Computed values

PBE run on anatase titania in I41/amd (remark: without LO-TO splitting) finished: highest Γ-point phonon frequency = 599 cm-1 [experimental value: highest zone-centre phonon = 639 cm⁻¹ (anatase, powder, Raman)]
vdW-DF2 run on ottemannite ditin trisulfide finished: volume per atom = 27.3 Å³ per atom [experimental value: volume = 23.34 Å³/atom (diffraction)]
r²SCANh run on K2Hg3Sn2S8 in Aea2, on the r2SCAN+rVV10 structure finished: computed min. direct gap = 2.86 eV
HSEsol run on chalcopyrite copper aluminium diselenide finished: ΔHf = -0.81 eV/atom
HSEsol run on Cs2NaBiCl6 in Fm-3m finished: volume per atom = 31.6 Å³ per atom [experimental value: volume = 31.87 Å³/atom (298 K, diffraction)]
HSE06+D3 run on PbBi2S4 in Pnma finished: ΔHf = -0.49 eV/atom
PBEsol run on orthorhombic strontium hafnium oxide in Pnma finished: ΔHf = -3.42 eV/atom [experimental value: formation enthalpy = -426.26 kcal/mol (298 K)]
r²SCAN+rVV10 run on Ti2AlN MAX phase finished: longitudinal acoustic velocity (vL) = 8.91 km s⁻¹, shear-wave speed = 5.50 km s⁻¹, Debye temp. = 768 K [experimental value: longitudinal speed of sound = 8553 m/s (211 MAX phase), transverse speed of sound = 5.328 km/s (polycrystal, resonant ultrasound spectroscopy), Debye temperature = 740 K (211 MAX phase, from elastic constants)]
vdW-DF2 run on pyrite-type silicon diarsenide in Pa-3 finished: lattice parameter a = 6.386 Å [experimental value: a = 6.023 Å (diffraction)]
CAM-B3LYP run on arsenic(III) iodide in R-3, on the r2SCAN+rVV10 structure finished: computed min. direct gap = 5.41 eV
r²SCAN+D3 run on wolframite-type indium orthotantalate finished: lattice parameter a = 4.833 Å, unit cell dimension b = 5.782 Å, c = 5.156 Å, lattice angle β = 91.30 deg [experimental value: a = 4.826, b = 5.775, c = 5.155 Å (wolframite, powder XRD, on the paper's own axes)]
r²SCAN+rVV10 run on vacancy-ordered double perovskite Cs2TeBr6 in Fm-3m finished: lattice parameter a = 10.866 Å [experimental value: a = 10.919 Å (cubic)]